DFT results

PET-MAD-S 1.6 (machine-learned potential) gives RuPd3SiGe3 (space group Pm) an average volume per atom of 15.4 Å³ per atom. SevenNet-l3i5 (machine-learned potential) predicts that RuFeSi (ruthenium iron silicide) (space group Cmcm) has an average volume per atom of 12.4 Å³ per atom. rigid-ion Morse (force field) predicts that ErCrO3 (space group Pnma) has an average volume per atom of 11.1 Å³ per atom. As measured, it has a volume of 10.83 Å³/atom (diffraction). PET-OMAD-S (machine-learned potential) gives LaCuRhGe2 (lanthanum copper rhodium germanide) (space group I-4m2) an average volume per atom of 18.0 Å³ per atom. DFT-HSE06 predicts that LaY2ScO6 (lanthanum yttrium scandium oxide) (space group Cm) has an average volume per atom of 13.9 Å³ per atom. r²SCAN+rVV10 predicts that LaAuPH (space group P3m1) has an average volume per atom of 17.6 Å³ per atom. PET-MAD-S 1.6 (machine-learned potential) gives Ba4Na4Se3SF4 (space group I4mm) an average volume per atom of 23.9 Å³ per atom. PET-OMat-S (machine-learned potential) gives EuHCl (space group P4/nmm) an average volume per atom of 18.8 Å³ per atom. DFT-PBEsol gives BaPbCa2Te4 (barium lead calcium telluride) (space group P4/mmm) an average volume per atom of 34.9 Å³ per atom. SevenNet-0+D3(BJ) (machine-learned potential) gives RbCO2 (space group Pbam) an average volume per atom of 16.2 Å³ per atom. Experimentally, RbCO2 (Pbam) has a volume of 16.09 Å³/atom (diffraction). PET-MAD-S 1.6+D3(BJ) (machine-learned potential) gives InGa3V4O16 (indium gallium vanadium oxide) (space group C2) an average volume per atom of 9.9 Å³ per atom. DFT-PBEsol predicts that intermetallic Ca3ScAu4 (space group P4/mmm) has an average volume per atom of 21.7 Å³ per atom. DFT-r2SCAN gives USi3 (uranium silicide) (space group Pm-3m) an average volume per atom of 16.1 Å³ per atom. In the lab, it shows a volume of 16.36 Å³/atom (diffraction). SevenNet-l3i5 (machine-learned potential) predicts that RuB (ruthenium boride) (space group P6_3/mmc) has an average volume per atom of 10.5 Å³ per atom. PET-OMat-S (machine-learned potential) gives intermetallic Ca9In4 (space group I4/m) an average volume per atom of 33.3 Å³ per atom. DFT-r2SCAN predicts that InSn2Te3 (indium tin telluride) (space group P-3m1) has an average volume per atom of 31.5 Å³ per atom. CHGNet 0.3.0 (machine-learned potential) gives SrPd2InSi (strontium palladium indium silicide) (space group P4/nmm) an average volume per atom of 21.0 Å³ per atom. DFT-PBEsol predicts that Ba2Ir2S3O (space group Pm) has an average volume per atom of 22.5 Å³ per atom. MACE-MPA-0+D3(BJ) (machine-learned potential) gives YFBr2 (space group P6_3/mmc) an average volume per atom of 24.9 Å³ per atom. DFT-r2SCAN predicts that MgZnLa2Sn2 (space group Immm) has an average volume per atom of 27.7 Å³ per atom. mBEEF predicts that Cs2GeBr3Cl2I (space group Cm) has an average volume per atom of 37.9 Å³ per atom. DFT-PBEsol gives GaBNP (space group P3m1) an average volume per atom of 11.7 Å³ per atom. DFT-HSE06 gives Sc4SnSe3 (scandium tin selenide) (space group Cmmm) an average volume per atom of 21.5 Å³ per atom. PET-MAD-S 1.6 (machine-learned potential) predicts that NaCdAs (sodium cadmium arsenide) (space group Pnma) has an average volume per atom of 22.6 Å³ per atom. In the lab, it shows a volume of 22.71 Å³/atom (diffraction).